Calculated properties

Calculations on tin dioxide (No. 155) with PET-OMat-S (machine-learned potential) yield a volume of 26.6 Å³/atom. Experimentally, SnO2 (P42/mnm) has a volume of 11.91 Å³/atom (diffraction).
With vdW-DF, we obtain for Cd<sub>3</sub>S<sub>2</sub>Se (No. 156) (at 3 GPa) a bulk modulus of 63 GPa.
Calculations on DyMg<sub>2</sub> (No. 194) with PBEsol yield a volume of 25.3 Å³/atom.
Calculations on ordered Ga<sub>0.25</sub>Al<sub>0.75</sub>P<sub>0.25</sub>As<sub>0.75</sub> (No. 160) (+2% biaxial strain in the (0001) plane, other dimensions held) with PBE yield a mean electron effective mass of 0.08 m_e.
With PET-OMat-S (machine-learned potential), we obtain for ordered Hf<sub>0.5</sub>Zr<sub>0.5</sub>SiO<sub>4</sub> (No. 25) a volume of 12.1 Å³/atom.
Calculations on HgZnS2 (P2) with MACE-MPA-0 (machine-learned potential) yield a formation energy of -0.31 eV/atom.
With SevenNet-0+D3(BJ) (machine-learned potential), we obtain for CFKO<sub>3</sub>Pb (No. 187) a volume of 16.9 Å³/atom.
Calculations on CdHg<sub>2</sub>SeTe<sub>2</sub> (No. 156) with PET-MAD-S 1.6 (machine-learned potential) yield an elastic constant C44 of 7.14 GPa, a Poisson's ratio (Hill average) of 0.380, a longitudinal speed of sound in a polycrystal of 2.784 km/s, a transverse speed of sound in a polycrystal of 1.224 km/s and an elastic Debye temperature of 127.7 K.
With HSE06, we obtain for ordered Cd<sub>0.5</sub>Hg<sub>0.5</sub>S<sub>0.5</sub>Te<sub>0.5</sub> (No. 156) (+2% biaxial strain in the (0001) plane) a calculated band gap of 0.00 eV.
With PBE, we obtain for ordered W<sub>0.4</sub>Mo<sub>0.6</sub>N (No. 187) (+2.4% uniaxial strain along [0001], other dimensions held) (remark: doubtful) a density of states at the Fermi level of 0.636 states/eV per atom and an energy relative to the unstrained cell of 11.70 meV/atom.
Calculations on a two-dimensional crystal of germanium selenide (+3.2% biaxial strain in its plane) with PBEsol yield an ionization energy of 4.80 eV.
Calculations on cubic perovskite potassium zinc fluoride (-2.25% uniaxial strain along [001], other dimensions held) with GW (G0W0@PBE) yield a calculated band gap of 7.34 eV.
Calculations on ordered MoS<sub>1.5</sub>Se<sub>0.5</sub> (No. 164) (+3% biaxial strain in the (0001) plane) with PBE+D3(BJ) yield a hole mass (harmonic mean over directions) of 0.673 m_e, an energy relative to the unstrained cell of 24.37 meV/atom and a mean in-plane stress, positive in tension of 7.154 GPa.
With LDA, we obtain for Zr3SiO8 (Amm2) (remark: doubtful) a mean electron effective mass of 1.28 m_e.
With MACE-MPA-0 (machine-learned potential), we obtain for La<sub>2</sub>O<sub>6</sub>ScTi (No. 225) a bulk modulus of 179 GPa.
With PBEsol, we obtain for defect chalcopyrite zinc gallium selenide (No. 82) (+2% biaxial strain in the (001) plane) a hole mass (harmonic mean over directions) of 0.291 m_e, an energy relative to the unstrained cell of 3.067 meV/atom and a mean in-plane stress, positive in tension of 1.098 GPa.
Calculations on ordered PbHf<sub>0.5</sub>Ti<sub>0.5</sub>O<sub>3</sub> (No. 123) with MACE-MPA-0 (machine-learned potential) yield a volume of 13.5 Å³/atom.
With PBE, we obtain for a two-dimensional crystal of BiCoSbTe<sub>4</sub> (remark: doubtful) a density of states within about 0.2 eV of the Fermi level of 0.452 states/eV per atom.
Calculations on GeMgO<sub>2</sub> (No. 99) with rev-vdW-DF2 yield a volume of 15.5 Å³/atom.
With PBEsol, we obtain for scandium aluminate (No. 161) a hole mass (harmonic mean over directions) of 1.088 m_e, a shear modulus (Hill average) of 103.3 GPa, a Young's modulus (Hill average) of 262.3 GPa, an elastic constant C11 of 383.4 GPa and an elastic constant C12 of 178.1 GPa. Experimentally, ScAlO3 (perovskite, Pnma) has a shear modulus of 140 GPa (isotropic aggregate).
With WC, we obtain for SnGeSe4 (I-4) (remark: doubtful: it relaxed to a cell whose proportions differ from the given one's by over 8%) a volume of 28.3 Å³/atom.
Calculations on GeLiPt<sub>2</sub> (No. 225) with LDA (VWN) yield a calculated band gap of 0.00 eV.
Calculations on Co<sub>2</sub>Ni<sub>2</sub>Pt (No. 166) (-0.8% biaxial strain in the (0001) plane) with PET-OMat-S (machine-learned potential) yield a volume of 12.0 Å³/atom.
Calculations on ordered Cd<sub>0.5</sub>Zn<sub>0.5</sub>Te (No. 156) (+0.5% biaxial strain in the (0001) plane) with bond-order (force field) yield a volume of 30.9 Å³/atom.
With PBE, we obtain for NaAu3S2 (C2/m) a volume of 24.8 Å³/atom.
With PBEsol, we obtain for InGaAsSb (Pmm2) (-1.6% biaxial strain in the (100) plane) an energy relative to the unstrained cell of 5.123 meV/atom and a mean in-plane stress, positive in tension of -1.746 GPa.
With HSEsol, we obtain for a two-dimensional crystal of zirconium disulfide (-0.75% biaxial strain in its plane) an ionization energy of 7.02 eV.
With r2SCAN, we obtain for C<sub>3</sub>Hf<sub>2</sub>N<sub>2</sub>NbZr<sub>2</sub> (No. 44) (-1.5% biaxial strain in the (100) plane) a volume of 11.8 Å³/atom.
Calculations on ordered ZnSn<sub>0.5</sub>Ge<sub>0.5</sub>O<sub>3</sub> (No. 146) (+1.5% uniaxial strain along [0001]) with MACE-MPA-0+D3(BJ) (machine-learned potential) yield an energy relative to the unstrained cell of 1.576 meV/atom and a uniaxial stress, positive in tension of 3.197 GPa.
Calculations on B1 cadmium oxide (+1.6% uniaxial strain along [110]) with PBEsol yield a lowest optical phonon at the zone centre (negative if imaginary) of 232.8 cm⁻¹.
With PET-MAD-S 1.6 (machine-learned potential), we obtain for AgCuIn<sub>2</sub>S<sub>2</sub>Se<sub>2</sub> (No. 81) a volume of 24.5 Å³/atom.
Calculations on SrFeO2 (P4/mmm) (+2.4% biaxial strain in the (001) plane) with PET-OMat-S (machine-learned potential) yield a volume of 14.9 Å³/atom. In experiments on unstrained SrFeO2 (P4/mmm), the volume is 13.84 Å³/atom (diffraction).